DFT results

monoclinic HfSe$_{2}$ in P2$_{1}$/c | HSE06@PBE | calculated band gap 1.22 eV; vs measured: HfSe2 (phase not stated): band gap 1.13 eV (single crystal, 298 K, indirect, E perpendicular to c, optical transmission)
Al3P2As in I-4m2 | HSE06@PBE | calculated band gap 2.17 eV
cubic Hf$_{3}$SiN$_{4}$ in Pm-3m | HSE06 | calculated band gap 0.00 eV
tetragonal SbAl in I4$_{1}$/amd | r2SCAN | calculated band gap 0.00 eV; vs measured: SbAl (F-43m): band gap 1.6 eV
NaBr in Fm-3m, on the lattice of NaCl | PBEsol | calculated band gap 4.62 eV; vs measured: unstrained NaBr (NaCl structure, Fm-3m): band gap 7.5 eV (approximate value)
trigonal Al$_{2}$InPAs$_{2}$ in P3m1 | HSE06@PBE | calculated band gap 1.58 eV
cubic Li$_{2}$Se in Fm-3m, constrained to the Li$_{2}$S lattice | GW (G0W0 from PBE) | calculated band gap 4.22 eV
rock-salt PbTe in Fm-3m | PBE | calculated band gap 0.83 eV; vs measured: band gap 0.31 eV (direct)
tetragonal Al$_{2}$InP$_{2}$As in I-4m2, under biaxial strain of +1.5% in the (001) plane | HSE06@PBE | calculated band gap 2.17 eV
half-Heusler CoTiSb, under biaxial strain of +2.4% in the (001) plane | GW (G0W0 from PBE) | calculated band gap 1.33 eV
hexagonal Sn$_{2}$Cu$_{3}$Ni$_{3}$ in P-6m2 | PBE | calculated band gap 0.00 eV
tetragonal GaBP$_{2}$ in P-4m2, under biaxial strain of +1% in the (001) plane | HSE06@PBE | calculated band gap 1.17 eV